Simulation summary

CsHgInI6 [P312] by GGA-PBEsol => Hill shear modulus 3.03 GPa, VRH Young's modulus 8.29 GPa, C11 18.14 GPa, C12 10.29 GPa, C13 7.82 GPa
Al2Se5 [I4/m] by SevenNet-0 (machine-learned potential) => Hill shear modulus 13.53 GPa, VRH Young's modulus 31.82 GPa, C11 23.90 GPa, C12 1.26 GPa, C13 11.75 GPa, C33 84.44 GPa
zinc-blende MgSe [F-43m] by r²SCAN => Hill shear modulus 17.95 GPa, VRH Young's modulus 48.15 GPa, C11 63.83 GPa, C12 43.71 GPa, C44 26.45 GPa, VRH Poisson's ratio 0.341
Nb2NiSi2 [Immm] by MACE-MPA-0 (machine-learned potential) => Hill shear modulus 129.0 GPa, VRH Young's modulus 323.1 GPa, VRH Poisson's ratio 0.252, speed of sound (longitudinal, polycrystalline) 7.441 km/s, polycrystalline shear wave velocity 4.284 km/s, Debye temperature (elastic) 584.9 K
Li6YLuSb4 [C2/m] by GGA-PBEsol => Hill shear modulus 35.72 GPa, VRH Young's modulus 85.57 GPa, VRH Poisson's ratio 0.198, speed of sound (longitudinal, polycrystalline) 4.185 km/s, polycrystalline shear wave velocity 2.569 km/s, Debye temperature (elastic) 309.6 K
Ti3GaC [Cmcm] by MACE-MPA-0 (machine-learned potential) => Hill shear modulus 77.36 GPa, VRH Young's modulus 196.0 GPa, VRH Poisson's ratio 0.267, speed of sound (longitudinal, polycrystalline) 6.761 km/s, polycrystalline shear wave velocity 3.814 km/s, Debye temperature (elastic) 523.2 K
cadmium stannate [C2/m] by GGA-PBEsol (remark: doubtful: two programs disagree under PBEsol) => Hill shear modulus 31.84 GPa, VRH Young's modulus 84.51 GPa, VRH Poisson's ratio 0.327, speed of sound (longitudinal, polycrystalline) 4.141 km/s, polycrystalline shear wave velocity 2.099 km/s, Debye temperature (elastic) 295.1 K
Gd2Ru3Pt [R-3m] by SevenNet-0 (machine-learned potential) => Hill shear modulus 18.59 GPa, VRH Young's modulus 53.82 GPa, C11 211.5 GPa, C12 173.4 GPa, C13 137.5 GPa, C33 224.0 GPa
WSiC2 [Pmc21] by SevenNet-0 (machine-learned potential) => Hill shear modulus 72.00 GPa, VRH Young's modulus 194.1 GPa, VRH Poisson's ratio 0.348, speed of sound (longitudinal, polycrystalline) 5.867 km/s, polycrystalline shear wave velocity 2.834 km/s, Debye temperature (elastic) 427.4 K
ZnBi2TiO6 [R3] by SevenNet-0 (machine-learned potential) => Hill shear modulus 24.24 GPa, VRH Young's modulus 65.94 GPa, C11 169.4 GPa, C12 94.38 GPa, C13 30.56 GPa, C33 105.2 GPa
CaBiAsO6 [P312] by MACE-MPA-0 (machine-learned potential) => Hill shear modulus 47.44 GPa, VRH Young's modulus 123.3 GPa, C11 226.8 GPa, C12 120.0 GPa, C13 49.99 GPa, C33 115.3 GPa
AgCuSb2 [Amm2] by PET-OMat-S (machine-learned potential) => Hill shear modulus 14.74 GPa, VRH Young's modulus 40.66 GPa, VRH Poisson's ratio 0.379, speed of sound (longitudinal, polycrystalline) 3.259 km/s, polycrystalline shear wave velocity 1.437 km/s, Debye temperature (elastic) 167.1 K
barium metatantalate [Pbam] by GGA-PBEsol => Hill shear modulus 66.53 GPa, VRH Young's modulus 171.0 GPa, VRH Poisson's ratio 0.285, speed of sound (longitudinal, polycrystalline) 5.251 km/s, polycrystalline shear wave velocity 2.880 km/s
SrVAsO6 [P312] by GGA-PBEsol => Hill shear modulus 46.17 GPa, VRH Young's modulus 121.8 GPa, C11 240.3 GPa, C12 126.5 GPa, C13 57.71 GPa
Ti6In2CN [Fm-3m] by PET-OMAD-S (machine-learned potential) => Hill shear modulus 65.46 GPa, VRH Young's modulus 171.0 GPa, max. Γ phonon freq. (computed cell) 647.4 cm⁻¹, energy relative to the composition-weighted average of Ti3InN and Ti3InC in their Pm-3m forms -3.786 meV atom⁻¹, VRH Poisson's ratio 0.306, speed of sound (longitudinal, polycrystalline) 6.149 km/s
LaNi3Cu2 [Cmmm] by MACE-MPA-0 (machine-learned potential) => Hill shear modulus 47.10 GPa, VRH Young's modulus 123.4 GPa, VRH Poisson's ratio 0.310, speed of sound (longitudinal, polycrystalline) 4.570 km/s, polycrystalline shear wave velocity 2.398 km/s, Debye temperature (elastic) 324.2 K; vs measured: LaNi3Cu2 (Haucke compound, P6/mmm): Debye temperature 349.3 K (polycrystal, calorimetric, low-temperature calorimetry)
Rh3Si [P4/mmm] by HSE (remark: doubtful) => Hill shear modulus 111.2 GPa, VRH Young's modulus 288.2 GPa, C11 421.3 GPa, C12 133.0 GPa, C13 164.2 GPa, C33 357.6 GPa
HfZrSnC [P-6m2] by PET-OMAD-S (machine-learned potential) => Hill shear modulus 78.88 GPa, VRH Young's modulus 196.4 GPa, C11 226.4 GPa, C12 74.90 GPa, C13 78.55 GPa, C33 237.3 GPa
CaPd3ZnAl [P2/m] by PET-OMat-S (machine-learned potential) => Hill shear modulus 41.89 GPa, VRH Young's modulus 110.0 GPa, VRH Poisson's ratio 0.312, speed of sound (longitudinal, polycrystalline) 4.702 km/s, polycrystalline shear wave velocity 2.456 km/s, Debye temperature (elastic) 312.1 K
Rh2AgZn3 [Cmmm] by SevenNet-l3i5 (machine-learned potential) => Hill shear modulus 35.48 GPa, VRH Young's modulus 98.26 GPa, VRH Poisson's ratio 0.385, speed of sound (longitudinal, polycrystalline) 4.415 km/s, polycrystalline shear wave velocity 1.910 km/s, Debye temperature (elastic) 263.4 K
half-Heusler HfIrBi by r²SCAN => Hill shear modulus 61.61 GPa, VRH Young's modulus 162.9 GPa, C11 236.8 GPa, C12 110.3 GPa, C44 60.53 GPa, VRH Poisson's ratio 0.322
TiSi2-type RuAl2 by GGA-PBEsol => Hill shear modulus 110.1 GPa, VRH Young's modulus 274.4 GPa, VRH Poisson's ratio 0.246, speed of sound (longitudinal, polycrystalline) 7.226 km/s, polycrystalline shear wave velocity 4.194 km/s, Debye temperature (elastic) 579.0 K; vs measured: Debye temperature 520 K (orthorhombic TiSi2 type, ceramic, from elastic constants, ultrasonic pulse echo)
Ga2B4As3Sb3 [P3m1] by GGA-PBEsol => Hill shear modulus 66.76 GPa, VRH Young's modulus 161.6 GPa, C11 187.5 GPa, C12 46.37 GPa, C13 37.99 GPa
Ba2SrMg2Bi4 [C2/m] by GGA-PBEsol => Hill shear modulus 16.91 GPa, VRH Young's modulus 42.76 GPa, VRH Poisson's ratio 0.265, speed of sound (longitudinal, polycrystalline) 2.810 km/s, polycrystalline shear wave velocity 1.590 km/s, Debye temperature (elastic) 161.9 K